Compound & Symmetry & Case & Theory & Result & experimental value \\
\hline
NbTiN$_{2}$(001) surface & I4$_{1}$/amd, no. 141 & 10.7 Å slab & DFT-r2SCAN & surface energy 1.35 J/m2 & - \\
SrIn2P2 & P63/mmc & - & DFT-PBE & volume 27.0 Å³/atom & volume = 25.86 Å³/atom (90 K, diffraction) \\
Zr$_{3}$C$_{2}$ & R$\bar{3}$c, no. 167 & neutral C monovacancy, 30-atom supercell & DFT-r2SCAN & mean outward shift of the defect site's first shell of neighbours 0.069 Å; largest shift of a host atom 0.106 Å & - \\
AgAsO2 & C2 & (001) surface, 18.9 Å film & DFT-r2SCAN & electron affinity 2.70 eV & - \\